Compound & Space group & Case & Method & Result & experiment \\
\hline
MnIr3Al2 & P-3m1 & at 5 GPa & r2SCAN meta-GGA & magnetic moment 0.70 μB/atom & - \\
AuCl3 & P21/c & at 2 GPa & rev-vdW-DF2 & volume 23.4 Å³/atom & AuCl3 (P21/c) at ambient pressure: volume 26.81 Å³/atom (diffraction) \\